First-principles data

Formula, Symmetry, Case, Functional, Remark, Result, measured
Sn2ZnO3, P2_1/m, -, LDA, -, atomic volume 16.1 Å^3/atom, -
SrPdPO6, P312, -, r²SCAN, "doubtful: the average over energy may be far from the value at the Fermi level itself, and can even change the other way", N(E) within ~0.2 eV of E_F 0.578 states/eV per atom, -
HgSb2SeSCl2, Cm, -, GW (G0W0@HSE06), -, calculated direct band gap 2.476 eV, -
Pt5InAl4, P4/mmm, -, PBEsol, -, lowest zone-center optical phonon frequency (negative if imaginary) 19.50 1/cm, -
Be3CdCu3S7, R3m, -, PET-OMAD-S (machine-learned potential), -, lowest zone-center optical phonon frequency (negative if imaginary) 33.63 1/cm, -
MoCr2AlC2, P6_3/mmc, -, PBEsol, -, atomic volume 10.9 Å^3/atom, -
SiSe2, Ibam, -, r2SCAN+D3(BJ), doubtful: it relaxed to a cell whose proportions differ from the given one's by over 8%, optical transition energy (median) 6.592 eV, -
MoCo4Al5, P4/mmm, -2.4% isotropic strain within the (001) plane, HSE06, -, atomic volume 11.8 Å^3/atom, -
InAlGe2O7, C2/m, -, MACE-MPA-0 (machine-learned potential), -, lowest zone-center optical phonon frequency (negative if imaginary) 35.17 1/cm, -
Ca3HfGeO7, I4mm, -, vdW-DF-cx, doubtful: it includes the strain energy of another functional's geometry, formation enthalpy -2.95 eV per atom, -
CrAsSiO, Pmmn, spins 90° spiral, HSE06, -, calculated band-gap energy 0.00 eV, -
LaAuSeSO8, P3m1, -, r²SCAN, -, formation enthalpy -1.49 eV per atom, -
Ca3Sc2HfO9, P-3m1, -, PBEsol, -, formation enthalpy -2.96 eV per atom, -
BaZn2Si2O7, Cmcm, +4.5% shear strain between [100] and [001], LDA, -, directionally averaged hole effective mass (harmonic mean) 2.561 m_e, -
Ti2SnN, P6_3/mmc, +1% isotropic strain within the (0001) plane, PBEsol, -, atomic volume 14.4 Å^3/atom, -
Sn2Ge9Si5, R3m, -, PET-OMat-S (machine-learned potential), -, lowest zone-center optical phonon frequency (negative if imaginary) 30.01 1/cm, -
Ti2CrCN2, Fmm2, at 12 GPa, r²SCAN, -, atomic volume 9.1 Å^3/atom, -
NaHg2GaO4, I-42m, -, r²SCAN, -, formation enthalpy -1.14 eV per atom, -
1T-TiS2, -, -, r2SCAN+D3(BJ), -, atomic volume 19.0 Å^3/atom, volume = 19.14 Å³/atom (diffraction)
BaHfP2O8, P-3m1, -, r²SCAN, -, atomic volume 14.9 Å^3/atom, -
LiMgAu8Zn2Ga4, I4/mmm, fixed LiMgRh8Zn2Ga4 cell, r²SCAN, -, N(E) within ~0.4 eV of E_F 0.167 states/eV per atom, -
Sc6TaO12, R-3, on the lattice of Gd6TaO12, PBEsol, -, N(E) within ~0.4 eV of E_F 0.626 states/eV per atom, -
FeCo2Ge4, C2/m, -, MACE-MPA-0 (machine-learned potential), without LO-TO splitting, highest optical phonon frequency at Γ 290 1/cm, -
Ca2MnCl6, R-3, -, r2SCAN+rVV10, -, density 2.499 g cm⁻³; average nearest-neighbor distance ⟨d_NN⟩ 2.591 Å; a 6.812 Å; c-axis lattice parameter 17.25 Å; avg. NN distance at the Cl site (3 neighbors) 2.674 Å, -
Al3Se2, R-3m, -, PBEsol, -, atomic volume 19.5 Å^3/atom, -
SnGeSi4N8, I-4, -, GFN1-xTB (tight binding), -, "elastic constant C13 126.8 GPa; elastic constant C33 217.4 GPa; elastic constant C44 88.35 GPa; Poisson's ratio from the Hill-averaged bulk and shear moduli 0.310; theoretical Vickers hardness (H_v, empirical model) 10.72 GPa; polycrystalline longitudinal elastic wave velocity v_l 7.651 km/s", -
B2PN, I-42d, -, HSE06, -, density 3.264 g cm⁻³; average nearest-neighbor distance ⟨d_NN⟩ 1.704 Å; a 4.098 Å; c-axis lattice parameter 8.070 Å; avg. NN distance at the N site (4 neighbors) 1.631 Å, -
C2H4N2Te2, P2_1/c, -, HSE06+D3(BJ), doubtful, directionally averaged hole effective mass (harmonic mean) 1.061 m_e, -
TiNbTe, P4/nmm, fixed TiNbSe cell, SOGGA, -, N(E) within ~0.2 eV of E_F 0.751 states/eV per atom, -
BaLa2Ir, R-3m, -0.5% biaxial strain in the (0001) plane, r2SCAN+SOC, -, N(E) within ~0.2 eV of E_F 0.900 states/eV per atom; strain energy 0.408 meV atom⁻¹; average of the two in-plane principal stresses (tension taken as positive) -0.304 GPa, -
Cu2CdSiSe2Te2, C2, "-3% uniaxial strain along [001], other dimensions held", PET-OMAD-S (machine-learned potential), -, strain energy 5.618 meV atom⁻¹; uniaxial normal stress (compression negative) -2.480 GPa, -
La4Cu4O4SSe3, P4mm, -0.8% uniaxial strain along [110], r²SCAN, -, effective mass of electrons 0.58 m_e, -